* Sr2HfTiO6 in Amm2, -3% biaxial strain in the (001) plane, other dimensions held: revPBE (remark: doubtful) average electron effective mass 1.94 m₀
* karrooite (MgTi2O5) in Cmcm, +1.5% biaxial strain in the (001) plane: rigid-ion Morse (force field) total energy per atom referenced to zero strain 5.435 meV per atom, half-trace of the in-plane stress tensor (compression negative) 4.861 GPa
* SnS, sheet, on the lattice of SnSe: PBEsol ionization energy 4.9 eV
* tetragonal PdSe in P42/m, #84, uniaxial strain ∥ [100]: -1%: MACE-MPA-0 (machine-learned potential) volume per atom 21 Å^3/atom; vs experiment: unstrained PdSe (P42/mbc): volume 19.50 Å³/atom (153 K, diffraction)